Simulation summary

According to EV93, Hg₅S₂SeTe₂ (space group C2/m) (at the lattice parameters of Sn₅S₂SeTe₂) has a density of states within about 0.2 eV of the Fermi level of 0.295 states/eV per atom.
According to PBEsol, the magnesium mercury selenide Mg₃HgSe₄ (space group Pmm2) has a mean electron mass of 0.15 electron masses.
According to HSE06, MgK₂Cl₂I₂ (space group I4/mmm) (external pressure of 1.5 GPa) has a theoretical band gap of 4.88 eV.
At the r²SCAN level, the sodium cadmium indium sulfide NaCd₂InS₄ (space group Cm) shows a median energy of the optical transitions of 6.230 eV.
According to HSE06, Ga₄Al₃N₄P₃ (space group Imm2) has a theoretical band gap of 0.73 eV.
At the HSE06 level, Ca₂Pt₂In intermetallic (space group C2/c) shows a volume of 22.9 Å³ per atom.
According to SOGGA11, NpMn2 (space group Fd-3m) (remark: doubtful) has a volume of 13.5 Å³ per atom.
At the PBE0 level, TiZr2S5Se (space group Cm) (-0.75% biaxial strain in the (001) plane) shows a theoretical smallest direct gap of 2.004 eV and a median energy of the optical transitions of 5.166 eV.
At the r²SCAN level, RhCo₂Pt₂ intermetallic (space group C2/m) shows a mean distance from the Co site to its 12 nearest neighbours of 2.668 Å.
According to HISS, the zirconium indium nitride Zr₂InN (space group P6₃/mmc) (biaxial ε∥ = -0.8%, (0001) plane) has a volume of 17.0 Å³ per atom.
According to SevenNet-l3i5+D3(BJ) (machine-learned potential), C₄H₁₀O (space group P1) has a volume of 7.6 Å³ per atom. In the lab, it shows a volume of 7.99 Å³/atom (110 K, diffraction).
According to optB86b-vdW+SOC, CaLaNi4Ge4 (space group P4/mmm) has a density of states within about 0.2 eV of the Fermi level of 0.749 states/eV per atom.
According to r²SCAN, the iron cobalt silicide Fe₂Co₂Si (space group R-3m) has a lowest optical phonon at the zone centre (negative if imaginary) of 230.3 cm⁻¹.
At the r²SCAN level, Hf3NiN (space group Cmcm) shows an energy of formation of -1.08 eV per atom.
According to r²SCAN, GeSi₈C (space group R3m) (uniaxial [11-20] strain of -3%) has a density of states within about 0.2 eV of the Fermi level of 0.056 states/eV per atom, an energy relative to the unstrained cell of 8.501 meV/atom and a uniaxial stress, positive in tension of -4.891 GPa.
At the PET-OMat-S (machine-learned potential) level, SnGe₄Si₇ (space group Cm) shows a shear modulus (Hill average) of 49.45 GPa, a Young's modulus (Hill average) of 120.6 GPa, a Poisson's ratio (Hill average) of 0.219, a Vickers hardness (empirical estimate) of 7.468 GPa, a longitudinal speed of sound in a polycrystal of 6.087 km/s and a transverse speed of sound in a polycrystal of 3.650 km/s.